Computed values

PET-OMat-S (machine-learned potential) run on Sc2Cu2GeSiSb2 (P-4m2, No. 115) finished: mean atomic volume = 19 A^3/atom
SG4 run on Ti3Ga4 (Immm, No. 71) finished: mean atomic volume = 15 A^3/atom
r2SCAN meta-GGA run on In2Ga4AlAs7 (R3m, No. 160) finished: mean atomic volume = 24 A^3/atom
rev-vdW-DF2 run on PNO2F6 (C2/m, No. 12) finished: mean atomic volume = 12 A^3/atom
MS-B86bl run on SrMoPO2 (P4/mmm, No. 123), at p = 16 GPa finished: mean atomic volume = 14 A^3/atom
DFT (PBEsol) run on Zr6CSb (R-3, No. 148) finished: mean atomic volume = 20 A^3/atom
r2SCAN meta-GGA run on TaW2Re4 (I4mm) finished: mean atomic volume = 16 A^3/atom
HSE06+D3 run on C6Br6 (P2_1/c, No. 14), +1.5% biaxial strain parallel to (100) finished: mean atomic volume = 23 A^3/atom
rVV10 run on CS14 (R-3m, No. 166), at p = 1 GPa finished: mean atomic volume = 24 A^3/atom [measured: CS14 (R-3m) at ambient pressure: volume 25.30 Å³/atom (diffraction)]
HSE06 hybrid DFT run on α-MoB finished: mean atomic volume = 10 A^3/atom [measured: volume 10.23 Å³/atom (diffraction)]
DFT (PBEsol) run on Sc8ZrC6 (R-3, No. 148), at p = 1.5 GPa finished: mean atomic volume = 16 A^3/atom
DFT (PBEsol) run on MgCuP (P4/nmm) finished: mean atomic volume = 15 A^3/atom
DFT (PBEsol) run on Zr2In (Cmcm, No. 63) finished: mean atomic volume = 22 A^3/atom
r2SCAN meta-GGA run on Tl2TeCl4Br2 (I4/mmm, No. 139) finished: mean atomic volume = 31 A^3/atom
GFN1-xTB (tight binding) run on Ga7N5P2 (I-4m2, No. 119) finished: mean atomic volume = 16 A^3/atom
Stillinger-Weber (force field) run on Cd4SSe2Te (Amm2, No. 38), at p = 4 GPa finished: mean atomic volume = 27 A^3/atom